{"compound": "Bi2O2Se (bismuth oxyselenide)", "space_group": "I4/mmm", "method": "HSE06@PBE", "calculated smallest direct gap [eV]": 2.077}
{"compound": "Al5PAs4", "space_group": "R3m", "system": "+1% biaxial strain in the (0001) plane", "method": "DFT-PBEsol", "calculated smallest direct gap [eV]": 1.817}
{"compound": "anatase-type tin dioxide", "expt.": "SnO2 (P42/mnm): band gap 3.6 eV (0 K)", "method": "GW (G0W0 from PBEsol)", "calculated smallest direct gap [eV]": 3.068}
{"compound": "MgPb3O4", "space_group": "P4mm", "method": "revTPSS", "calculated smallest direct gap [eV]": 1.970}
{"compound": "epsilon-iron monosilicide", "system": "+2% biaxial strain in the (111) plane, other dimensions held", "expt.": "unstrained FeSi (cubic FeSi (B20), P213): smallest direct gap 0.07 eV (single crystal, 7 K, spectroscopic ellipsometry)", "method": "DFT-r2SCAN", "calculated smallest direct gap [eV]": 0.327}
{"compound": "Ge3SiO8", "space_group": "P2", "system": "+4.5% uniaxial strain along [100], other dimensions held", "method": "HSE06@PBE", "calculated smallest direct gap [eV]": 3.388}
{"compound": "Mg2TiO4 (magnesium orthotitanate)", "space_group": "P-3m1", "system": "on the lattice of Mg2SiO4", "method": "PBE+U", "calculated smallest direct gap [eV]": 4.582}
{"compound": "ZnMg3O4", "space_group": "P4/mmm", "system": "-3% uniaxial strain along [001]", "method": "HSE06@PBE", "calculated smallest direct gap [eV]": 5.812}
{"compound": "SnZrBa2O6", "space_group": "P4/mmm", "system": "+0.5% uniaxial strain along [100]", "expt.": "unstrained BaZr0.5Sn0.5O3 (alloy, Pm-3m): band gap 4.2 eV (UV-vis diffuse reflectance at room temperature)", "method": "DFT (LDA)", "calculated smallest direct gap [eV]": 2.486}
{"compound": "Ag2NaBr2I", "space_group": "P3m1", "system": "+3% biaxial strain in the (11-20) plane, other dimensions held", "method": "DFT-PBE", "calculated smallest direct gap [eV]": 1.491}
{"compound": "rock-salt rubidium iodide", "space_group": "Fm-3m", "system": "at 1.5 GPa", "expt.": "RbI (rocksalt, Fm-3m) at ambient pressure: band gap 6.1 eV", "method": "GW (G0W0 from PBE)", "calculated smallest direct gap [eV]": 6.084}
{"compound": "Ga4P3As", "space_group": "Cm", "system": "-3% uniaxial strain along [010]", "method": "SCAN", "calculated smallest direct gap [eV]": 1.478}
{"compound": "Ga3AsP2O12", "space_group": "C2", "system": "-1.6% biaxial strain in the (001) plane", "method": "HSE06@PBE", "calculated smallest direct gap [eV]": 5.955}
{"compound": "Bi2Pd2ZrSr", "space_group": "R3m", "method": "LAK", "calculated smallest direct gap [eV]": 0.513}
{"compound": "Mg2Zn2SeTe3", "space_group": "Pmm2", "system": "+3.6% shear strain between [001] and [010]", "method": "PBE0@PBE", "calculated smallest direct gap [eV]": 2.739}
{"compound": "GeSi2O6", "space_group": "C2", "method": "GW (G0W0 from PBE)", "calculated smallest direct gap [eV]": 7.789}
{"compound": "Zr3HfSe8", "space_group": "Amm2", "method": "HSE06@PBE", "calculated smallest direct gap [eV]": 1.368}
{"compound": "Ge4Se3Te", "space_group": "Pm", "method": "GW (G0W0 from PBE)", "calculated smallest direct gap [eV]": 1.102}
{"compound": "AlI3O9", "space_group": "P63", "method": "DFT (LDA)", "calculated smallest direct gap [eV]": 2.103}
{"compound": "HfSnO4", "space_group": "F-43m", "method": "GW (G0W0 from LDA)", "calculated smallest direct gap [eV]": 6.313}
{"compound": "Al4SbAs3", "space_group": "P-43m", "system": "-3% uniaxial strain along [001]", "method": "PBEsol+D3(BJ)", "calculated smallest direct gap [eV]": 0.461}
{"compound": "HfZnO3", "space_group": "R3c", "method": "DFT-HSE06", "calculated smallest direct gap [eV]": 5.161}
{"compound": "AlNbO4 (aluminum niobate)", "space_group": "P-4m2", "system": "on the lattice of ScNbO4", "method": "DFT-HSE06", "calculated smallest direct gap [eV]": 2.995}
{"compound": "Ruddlesden–Popper Nb2SrLi2O7", "space_group": "I4/mmm", "system": "+3% biaxial strain in the (001) plane", "method": "vdW-DF-C09", "calculated smallest direct gap [eV]": 1.810}